* C12H10As2Te2 (P1): rVV10 (remark: doubtful: it relaxed to a cell whose proportions differ from the given one's by over 8%) effective mass of electrons 2.11 m0
* Sr2W3O8 (C2/m), -3.6% biaxial strain in the (010) plane: HSE06 (remark: doubtful) theoretical E_g 0.3 eV
* NaSbS2 (C2/c): GGA-PBEsol elastic-constant Debye temperature T_D 249.4 K
* Rh4Co4Hg4Al3Ga (P-43m): r²SCAN (remark: doubtful: the average over energy may be far from the value at the Fermi level itself, and can even change the other way) density of states within about 0.4 eV of the Fermi energy 0.551 states/eV per atom
* MgSiO3 post-perovskite (Cmcm): HSE06 effective mass of electrons 0.39 m0
* BaSrZn2Sn2 (P-3m1), -0.8% biaxial strain in the (0001) plane: GGA-PBEsol mean atomic volume 29 Å³/atom
* Lu4AsTe3 (Cmmm): r²SCAN density of states within about 0.2 eV of the Fermi energy 0.360 states/eV per atom
* K5CuSb2 (R-3m): HSE06 D_calc 2.873 g/cm3, ⟨d_NN⟩ 3.178 Å, length of lattice vector a 5.963 Å, length of lattice vector c 28.30 Å, average first-shell bond length around the Sb site 2.500 Å
* SrCuTeF (P4/nmm): HSE06 ΔH_f -2.1 eV per atom
* VFe2B4 (Immm): BEEF-vdW density of states within about 0.2 eV of the Fermi energy 0.569 states/eV per atom, spin polarisation in the vicinity of the Fermi level -57.04 %, max. atomic spin moment m_s 1.201 Bohr magnetons
* Cu2SiSeS2 (Cc): AM05 (remark: doubtful: it includes the strain energy of another functional's geometry) ΔH_f -0.4 eV per atom
* InCdTiCl6 (P312): TASK harmonic mean of the directional hole effective masses 4.553 m0, max. atomic spin moment m_s 0.850 Bohr magnetons
* aluminum monoselenide, 2D sheet, +1% biaxial strain in its plane: HSE06@PBE theoretical direct gap E_g,dir 3.370 eV
* MnPt7Si2 (I4/mmm), -3% uniaxial strain along [001]: PBEsol+DMFT maximum PM-phase persistent d-shell moment 4.030 Bohr magnetons, largest instantaneous d-shell magnetic moment 4.124 Bohr magnetons
* Ti2VSi3 (Amm2), +1% biaxial strain in the (010) plane, other dimensions held: r²SCAN density of states within about 0.2 eV of the Fermi energy 0.549 states/eV per atom, E(ε) − E(0) 2.632 meV atom⁻¹, average in-plane normal stress (+ tensile, − compressive) 3.243 GPa
* cadmium oxide (P6_3mc): vdW-DF3-opt2 mean atomic volume 17 Å³/atom [experiment: CdO (Fm-3m): volume 12.94 Å³/atom (diffraction)]
* Mg4Pd2GaAl (P-6m2): GGA-PBEsol (remark: doubtful: the k-mesh, or the interpolation on it, may be too coarse) density of states within about 0.4 eV of the Fermi energy 0.291 states/eV per atom
* Fe3InSn2 (P6/mmm): GGA-PBEsol (remark: not the ground state) polycrystalline longitudinal sound velocity 4.987 km/s, aggregate shear-wave velocity V_S 2.831 km/s, elastic-constant Debye temperature T_D 363.3 K
* KHI2 (R-3m): PET-OMat-S+D3(BJ) (machine-learned potential) frequency of the lowest Γ-point optical mode (negative values denote imaginary frequencies) 41.73 cm^-1
* Nd2Co2Al (Immm), at 20 GPa: SOGGA spin polarisation in the vicinity of the Fermi level 76.54 %, max. atomic spin moment m_s 2.826 Bohr magnetons
* VMo2TaSe8 (P3m1), +0.75% uniaxial strain along [11-20]: r²SCAN+rVV10 length of lattice vector a 3.358 Å, length of lattice vector c 25.97 Å, D_calc 6.878 g/cm3, ⟨d_NN⟩ 2.538 Å, shortest Mo–neighbor distance in the first coordination shell 2.538 Å, maximum first-shell bond length around molybdenum 2.546 Å
* CsCu2P (I4_1/amd), at 1 GPa: HSE06 effective mass of electrons 0.41 m0
* Cd2Zn3S4Te (R3m): PET-OMAD-S (machine-learned potential) mean atomic volume 23 Å³/atom
* Cs3NaSe4 (Immm), on the lattice of Cs3NaTe4: GGA-PBEsol harmonic mean of the directional hole effective masses 1.547 m0
* Mg2Zn5O7 (Imm2), Imm2 order with 48% unlike pairs: GGA-PBEsol theoretical E_g 1.2 eV
* HgZn4Te5 (R3m), +2% uniaxial strain along [0001], other dimensions held: HSE06 theoretical E_g 1.1 eV
* CCl3F3Ge (C2/m), on the lattice of CCl3F3Si: r²SCAN+rVV10+SOC (remark: doubtful) harmonic mean of the directional hole effective masses 3.191 m0
* VFe4AlSi2 (R3m), -0.8% uniaxial strain along [0001]: CHGNet 0.3.0 (machine-learned potential) mean atomic volume 11 Å³/atom
* Sc3AsSeS (Imm2), -0.5% biaxial strain in the (001) plane: r²SCAN length of lattice vector a 3.787 Å, cell parameter along the b axis 5.354 Å, length of lattice vector c 11.49 Å, D_calc 4.575 g/cm3, ⟨d_NN⟩ 2.640 Å, shortest Sc–neighbor distance in the first coordination shell 2.609 Å
* KGaC2O6 (R-3): WC theoretical E_g 3.9 eV
* ZrNbTi2V2Ru2 (P-4m2): PET-OMat-S (machine-learned potential) shear modulus (VRH average) 53.67 GPa, Hill-averaged Young's modulus 143.5 GPa, single-crystal elastic constant C11 215.8 GPa, single-crystal elastic constant C12 122.4 GPa, single-crystal elastic constant C13 102.1 GPa, single-crystal elastic constant C33 230.9 GPa
* tungsten disulfide (P-6m2), at 2 GPa: PET-OMat-S+D3(BJ) (machine-learned potential) mean atomic volume 17 Å³/atom [experiment: WS2 (R3m) at ambient pressure: volume 17.74 Å³/atom (diffraction)]